Calculations on a freestanding sheet of monoclinic Sn2CaBr6 (#12) (3 layers) with HSE06 (remark: doubtful) yield a hole eff. mass (directional harmonic avg.) of 1.379 m_0.

With mBEEF, we obtain for the (11-20) facet of rhombohedral RhCaSb2 (#160) (4.3 Å film) a workfunction of 4.10 eV.

Calculations on a Co-on-Fe substitution (Co_Fe) in calcite-type FeBO3 (1 in 8) with r²SCAN yield a total magnetization of the cell of 1 μB and a max. atomic spin moment ms of 3.935 μB.

With r²SCAN, we obtain for the (110) facet of cubic InAuSb (#216) (9.4 Å film) a calculated bandgap of 0.00 eV.

Calculations on orthorhombic AgSr4 (#69) with LDA yield a calculated bandgap of 0.00 eV.

With HSE06, we obtain for monoclinic OsScCa2O6 (#14) (remark: not the ground state) a minimum atomic pair distance r_min of 1.954 Å.

Calculations on the (001) facet of monoclinic SnPd2Pt2 (#12) (13.3 Å film) with r2SCAN+SOC yield a workfunction of 5.07 eV.

With rev-vdW-DF2, we obtain for Ti substituting for Sc in Sc4Ir7Ge6 (Im-3m) (1 in 8) a N(E) within ~0.4 eV of EF of 0.435 states/eV per atom.

With r2SCAN-L, we obtain for triclinic Sn2Zn2Ag3CuS8 (#1) (remark: doubtful: it includes the strain energy of another functional's geometry) a formation energy from the elements of -0.45 eV per atom.

Experiment gives FeGe (P213) a volume of 12.89 Å³/atom (diffraction). Calculations on hexagonal FeGe (P6/mmm) with PBEsol yield a volume of 13.8 Å³ per atom.

With r2SCAN+SOC, we obtain for a Te-on-Se substitution (Te_Se) in monoclinic Sn3TiS6Se2 (#5) (1 in 4) (remark: doubtful: it includes the strain energy of another functional's geometry) a substitutional energy of 0.63 eV.

With SevenNet-l3i5 (machine-learned potential), we obtain for orthorhombic CuNi6Fe5 (#65) a bulk modulus B0 of 214 GPa.

Calculations on a neutral vacant Cu site (Va_Cu) in rhombohedral Cu6Ag (#148) (28-atom cell, Cu-rich) with MACE-MPA-0 (machine-learned potential) yield an E_f of 0.90 eV.

With WC, we obtain for a film with its surfaces parallel to the (001) planes of Co7Nb2 (about 12 Å thick, with Cu for the outermost Co) a workfunction of 4.83 eV.

Calculations on a Rh-on-Ru substitution (Rh_Ru) in tetragonal RuO2 (#136) (1 in 8) with PBEsol yield a substitutional energy of 0.38 eV.

Calculations on the (110) facet of cubic Al2CuNi (#225) (6.2 Å film) with r²SCAN (remark: doubtful) yield a N(E) within ~0.2 eV of EF of 0.416 states/eV per atom.

Calculations on an Al-on-Cu substitution (Al_Cu) in stannite SnHgCu2S4 (10% Al) with r²SCAN yield a calculated energy gap between occupied and unoccupied states of 0.000 eV.

With HSE06, we obtain for a B-on-Ga substitution (B_Ga) (site 3 of 5) in orthorhombic AlGa5InP7 (#44) (1 in 10) a calculated maximum gap around the Fermi energy of 1.903 eV and a calculated energy gap between occupied and unoccupied states of 1.903 eV.

With MS0, we obtain for the (001) surface of LaIr4B4 (P42/n) (7.9 Å film) a workfunction of 4.30 eV.

With r²SCAN, we obtain for a Fe-on-Pd substitution (Fe_Pd) (site 1 of 3) in rhombohedral CuPd3Se6 (#146) (1 in 12) a N(E) within ~0.4 eV of EF of 0.460 states/eV per atom.

Calculations on monoclinic Pd7MgSb2As2 (#12) with r²SCAN yield a lattice parameter a of 5.510 Å, a unit-cell parameter b of 5.510 Å and a c-axis lattice parameter of 15.30 Å.

With HISS, we obtain for the (101) surface of Ti5Zn4Al (P4/mmm) (8.3 Å film) a workfunction of 3.93 eV.

Calculations on CaAg2GeS4 (I222) with PBEsol yield a volume of 21.0 Å³ per atom.

Calculations on the (311) surface of L12 TiPt3 (Pm-3m) (7.1 Å film) with HSE06 yield a calculated bandgap of 0.00 eV.